{"compound": "FePt3Ni2", "space_group": "P2/m", "method": "PBE", "calculated band gap [eV]": 0.00}
{"compound": "NbW3O8", "space_group": "P2/m", "method": "PBE", "volume [Å³/atom]": 11.5}
{"compound": "Ti2HfN2O", "space_group": "I4mm, No. 107", "method": "MACE-MPA-0 (machine-learned potential)", "remark": "without LO-TO splitting", "top optical phonon [cm-1]": 563}
{"compound": "ordered Hf0.25Ti0.75O2", "space_group": "Immm, No. 71", "method": "PBEsol", "lattice constant a [Å]": 6.023, "lattice constant b [Å]": 6.551, "lattice constant c [Å]": 6.598, "density [g/cm³]": 5.742, "mean distance to the nearest neighbour [Å]": 1.957, "shortest distance from O to its first shell of neighbours [Å]": 1.935}
{"compound": "CoNi3B2", "space_group": "Fmm2", "method": "PET-OMat-S (machine-learned potential)", "lowest optical phonon at the zone centre (negative if imaginary) [cm⁻¹]": 132.2}
{"compound": "YInN2", "space_group": "R3m, No. 160", "method": "BLYP", "energy of formation [eV/atom]": -0.71}
{"compound": "CrMoN2", "space_group": "R-3m", "method": "MACE-MPA-0 (machine-learned potential)", "remark": "not the ground state", "volume [Å³/atom]": 9.6}
{"compound": "CaF2-type CoSi2", "system": "(001) biaxial strain, ε = +1.2%", "method": "r²SCAN", "remark": "without LO-TO splitting", "top optical phonon [cm-1]": 353}
{"compound": "Ge5Si", "space_group": "P3m1, No. 156", "method": "r²SCAN", "volume [Å³/atom]": 22.3}
{"compound": "Al3P2As", "space_group": "Cc, No. 9", "method": "PBE", "calculated band gap [eV]": 1.50}
{"compound": "ZrHf2Se5Te", "space_group": "Cm, No. 8", "system": "(100) biaxial strain, ε = +1.5%", "method": "optB88-vdW", "energy relative to the unstrained cell [meV/atom]": 2.164, "mean in-plane stress, positive in tension [GPa]": 0.899}
{"compound": "anhydrite II (CaSO4)", "system": "+1.6% strain along [100], no Poisson relaxation", "method": "mBJ", "mean electron mass [m_e]": 2.80}
{"compound": "PtMo2TiS8", "space_group": "P3m1, No. 156", "system": "(0001) biaxial strain, ε = -1%", "method": "PBE+D3(BJ)", "density of states within about 0.4 eV of the Fermi level [states/eV per atom]": 0.326, "energy relative to the unstrained cell [meV/atom]": 2.455, "mean in-plane stress, positive in tension [GPa]": -2.177}
{"compound": "Li2AuAsS4", "space_group": "P-42m, No. 111", "method": "PET-OMat-S (machine-learned potential)", "volume [Å³/atom]": 21.3}
{"compound": "W4BSe", "space_group": "I-4m2, No. 119", "method": "PBEsol", "remark": "doubtful: it includes the strain energy of another functional's geometry", "energy of formation [eV/atom]": 0.82}
{"compound": "violarite (FeNi2S4)", "space_group": "Fd-3m", "system": "-1% biaxial strain in the (110) plane", "method": "PBEsol", "volume [Å³/atom]": 14.0, "measured": "unstrained FeNi2S4 (Fd-3m): volume = 15.14 Å³/atom (diffraction)"}